First-principles data

Al2 S5 Zn2 (No. 5) by r2SCAN+rVV10 -> average volume per atom 20.4 Å³ per atom
rock-salt HfN (Fm-3m), no spin by r2SCAN meta-GGA -> average volume per atom 11.6 Å³ per atom; vs expt.: HfN (Fm-3m): volume = 11.53 Å³/atom (diffraction)
ReIrSi3 (P-4c2) by r2SCAN meta-GGA -> average volume per atom 14.4 Å³ per atom
Lu3CoGa5 (P-62m) by r2SCAN meta-GGA -> average volume per atom 17.9 Å³ per atom
H2 K2 O5 Te1 (No. 2) by DFT (PBEsol) -> average volume per atom 15.3 Å³ per atom
CuZn2AlS4 (Pnma) by B3LYP -> average volume per atom 20.5 Å³ per atom
La3 Mg1 (No. 221) by DFT (PBE) -> average volume per atom 33.7 Å³ per atom
Li1 Na1 O4 Sc2 (No. 166) by r2SCAN meta-GGA -> average volume per atom 10.9 Å³ per atom
4Hc-tantalum diselenide by optB86b-vdW -> average volume per atom 21.9 Å³ per atom; vs expt.: volume = 21.75 Å³/atom (diffraction)
potarite (PdHg) (No. 123) by DFT (PBE) -> average volume per atom 18.0 Å³ per atom; vs expt.: volume = 16.95 Å³/atom (diffraction)
indium tellurate (No. 136) by HSE06+D3 -> average volume per atom 12.1 Å³ per atom
rubidium hexafluorozirconate (No. 164) by r2SCAN meta-GGA -> average volume per atom 17.2 Å³ per atom; vs expt.: volume = 17.60 Å³/atom (diffraction)